Calculated properties

HfS4Se2Zr2 in P-3m1, No. 164, V(Se)^{×}, 63-atom cell / r2SCAN+D3(BJ) (remark: doubtful) / net spin moment of the cell 1.953 μB
Co3IrNb2 in P63/mmc, No. 194 / GGA-PBEsol / volume 13.1 Å³/atom
Mg4Ag2Cu in R-3m, Sn substituting for Mg (11-fold site), 1 in 16 / r²SCAN / density of states within about 0.4 eV of the Fermi level 0.309 states/eV per atom
NpSi2 in C2/c, Ta substituting for Np, 1 in 8 / optPBE-vdW (remark: doubtful: it includes the strain energy of another functional's geometry) / substitution energy 1.89 eV
(110)-oriented Cu2SSe2Sn surface in Cmc21, No. 36, 17.6 Å film / r²SCAN / surface energy 0.38 J/m2
Fe2Gd in Fd-3m, No. 227 / PBEsol+DMFT / largest lasting moment of a d shell in the paramagnet 1.178 μB / largest instantaneous moment of a d shell 2.101 μB
chalcopyrite zinc germanium phosphide, Br(P), 1 in 16 / r2SCANh (remark: doubtful) / calculated widest gap near the Fermi level 0.827 eV [measured: undoped ZnGeP2 (I-42d): band gap 2.0 eV (single crystal, absorption edge and electroreflectance)]
Cu2O3Sr in Cmmm, No. 65, C(O) (6-fold site), 8.33% C / AM05 / density of states within about 0.4 eV of the Fermi level 0.429 states/eV per atom
Na3NpO4 in Fmmm, No. 69, F(O) (site 2 of 3), 1 in 16 / GGA-PBEsol / net spin moment of the cell 9 μB / largest spin moment on one atom 1.913 μB
Ga4Al2N3P3 in R3 / HSE / calculated band gap 0.00 eV
SrScCuSeTe2 in Cmcm, (110) surface, 11.9 Å film / r²SCAN / calculated smallest direct gap 1.130 eV
ordered CaZn2Ge0.5Si1.5 in P-4m2, No. 115, V(Zn)^{×} (site 1 of 3), 30-atom cell, from the pure elements / HSE (remark: doubtful: it includes the strain energy of another functional's geometry) / formation energy 1.30 eV
(11-20)-oriented LaSiZn surface in P-6m2, No. 187, 16.7 Å film / HSE (remark: doubtful: it includes the strain energy of another functional's geometry) / surface energy 1.35 J/m2
Al3Co2Ti3 in P-62m, No. 189 / r2SCAN+rVV10 / density of states within about 0.4 eV of the Fermi level 0.539 states/eV per atom
MoRh2 in Cmcm, neutral Rh vacancy (next to 4 Mo and 8 Rh), 36-atom cell / GGA-PBEsol / density of states within about 0.4 eV of the Fermi level 0.807 states/eV per atom
RbNaIrF6 in P312, neutral Na interstitial, 27-atom cell / r²SCAN / largest shift of a host atom 0.235 Å
perovskite lanthanum titanium trioxide in Pnma, No. 62 / HSE / density of states within about 0.4 eV of the Fermi level 0.342 states/eV per atom
CaRhIrSn2 in P4/nmm, (100) surface, 4.4 Å film / GGA-PBEsol (remark: doubtful) / density of states within about 0.2 eV of the Fermi level 0.714 states/eV per atom
Bi5Sb7 in Cm, No. 8 / GGA-PBEsol (remark: without LO-TO splitting) / highest zone-center phonon 147 cm-1
Ag2O4PdPt in P2/m, No. 10 / DFT-LDA / energy of mixing from PdAgO2 and PtAgO2 in the P2/m structure 15.78 meV/atom
(111)-oriented ordered Mg2Si0.25Sn0.75 surface in Pm-3m, No. 221, 7.7 Å film / r²SCAN / ionization potential 3.55 eV
(11-20)-oriented Au3Bi3In4 surface in P3m1, No. 156, 6.7 Å film / HSE (remark: doubtful) / density of states within about 0.2 eV of the Fermi level 0.203 states/eV per atom
Sc3Sn2Zr3 in Fmmm, No. 69 / GGA-PBEsol / bulk modulus 90 GPa
(101)-oriented Ag2AuS2 surface in I4/mmm, No. 139, 3.6 Å film / HSE / work function 6.05 eV
GaGeInTe3 in P3m1, No. 156 / r²SCAN (remark: doubtful: it includes the strain energy of another functional's geometry) / formation energy -0.18 eV/atom
Ag2SiTe4Zn in I-4, No. 82, Sb(Si), 12.5% Sb / r2SCAN+rVV10 / net spin moment of the cell 0.902 μB / largest spin moment on one atom 0.105 μB
Y4Al2O in I4/mmm, (100) surface, 11.4 Å film / SOGGA / density of states within about 0.2 eV of the Fermi level 0.858 states/eV per atom
(001)-oriented C3Cr2Ti2 surface in C2/m, No. 12, 4.8 Å film / GGA-PBEsol / density of states within about 0.2 eV of the Fermi level 0.760 states/eV per atom
InSn3Ti12 in Pmmm, No. 47, V(Ti)^{×} (site 4 of 5), 32-atom cell / HSE / density of states within about 0.4 eV of the Fermi level 1.027 states/eV per atom
stannite-type Cu2SiTe4Zn, Cd(Si), 1 in 4 / r²SCAN / lattice constant a 5.957 Å / lattice constant c 12.16 Å / mean distance from the doped site to its 4 nearest neighbours 2.766 Å / change in volume per atom 1.425 %
ordered Hf0.125Zr0.875Si in Cm, No. 8 / PET-MAD-S 1.6 (machine-learned potential) / transverse speed of sound in a polycrystal 3.824 km/s / elastic Debye temperature 484.2 K
(10-10)-oriented IrV3Zr2 surface in P63/mmc, No. 194, 4.4 Å film / HSE12s / calculated band gap 0.00 eV